## orthorhombic tridymite (silicon dioxide) [C2221], neutral interstitial Cu (Cu_{i}), periodic cell with 36 atoms
PBE results
calculated largest E_g near the Fermi energy: 1.811 eV
calculated HOMO-LUMO gap: 0.561 eV
experiment: undoped SiO2 (amorphous, fused silica): band gap 8.9 eV

## Tl3VSe4 [I-43m]
LDA results
calculated largest E_g near the Fermi energy: 1.416 eV
calculated HOMO-LUMO gap: 1.416 eV

## hexagonal yttrium(III) oxide [P-3m1], substitutional N impurity at the O site (N_{O}) (6-fold site), with 5.56% nitrogen
HSE06 results
calculated largest E_g near the Fermi energy: 2.594 eV
calculated HOMO-LUMO gap: 2.042 eV
total magnetization of the cell: 1 μ_B
maximum spin magnetic moment on a single atom: 0.555 μ_B
experiment: undoped Y2O3 (Ia-3): band gap 5.6 eV (approximate value)

## TlSbO2 [P4mm], Pb substituting for Sb, under -2.25% of biaxial strain in the (001) plane (on the ordered crystal's own axes), 1 in 8
r2SCAN+rVV10 results
calculated largest E_g near the Fermi energy: 1.176 eV
calculated HOMO-LUMO gap: 0.000 eV

## ordered Ge0.625Si0.375 [P3m1], neutral Ge-on-Si antisite defect (Ge_{Si}) (site 1 of 3), periodic cell with 32 atoms
HSE06@PBE results
calculated largest E_g near the Fermi energy: 0.774 eV
calculated HOMO-LUMO gap: 0.774 eV

## Cd3HgS3Se [P3m1]
r2SCAN+D4 results
calculated largest E_g near the Fermi energy: 0.737 eV
calculated HOMO-LUMO gap: 0.737 eV

## Pb6S5Se [P2/m], neutral S vacancy defect (v_{S}) (site 3 of 3), periodic cell with 24 atoms
rSCAN results
calculated largest E_g near the Fermi energy: 0.201 eV
calculated HOMO-LUMO gap: 0.201 eV

## B1 lithium fluoride
PBE0+D3(BJ) results
calculated largest E_g near the Fermi energy: 12.30 eV
calculated HOMO-LUMO gap: 12.30 eV
experiment: band gap 14.0 eV (rock-salt, approximate)

## ordered Sn0.2Si0.8C [P3m1], substitutional P impurity at the C site (P_{C}) (site 4 of 5), 1 out of 15
rev-vdW-DF2 results
calculated largest E_g near the Fermi energy: 0.879 eV
calculated HOMO-LUMO gap: 0.000 eV

## ordered Cd0.2Zn0.8O [Cm]
HSE06@PBE results
calculated largest E_g near the Fermi energy: 1.623 eV
calculated HOMO-LUMO gap: 1.623 eV

## GaAl2N3 [P63mc]
revTPSS results
calculated largest E_g near the Fermi energy: 2.913 eV
calculated HOMO-LUMO gap: 2.913 eV
experiment: GaAl2N3 (alloy, P63mc): band gap 4.87 eV (film, optical transmittance and reflectance)

## ordered Mg0.5Zn0.5Te [P-4m2]
r²SCAN results
calculated largest E_g near the Fermi energy: 2.158 eV
calculated HOMO-LUMO gap: 2.158 eV

## hexagonal perovskite cesium magnesium trichloride
HSE06@PBE results
calculated largest E_g near the Fermi energy: 6.481 eV
calculated HOMO-LUMO gap: 6.481 eV
experiment: band gap 8.5 eV

## KNbO3 (potassium niobium oxide) [Pm], neutral interstitial Li (Li_{i}), periodic cell with 30 atoms
PBE results
remark: doubtful: a reported test of magnetic order or of stability may not show what is said of it
calculated largest E_g near the Fermi energy: 1.685 eV

## ordered Sn0.5Ge0.5O2 [Cmmm], neutral Sn vacancy defect (v_{Sn}), periodic cell with 24 atoms
PBEsol results
remark: doubtful
calculated largest E_g near the Fermi energy: 0.924 eV

## Sc2In2GaN5 [R3m]
LDA results
calculated largest E_g near the Fermi energy: 1.664 eV
calculated HOMO-LUMO gap: 1.664 eV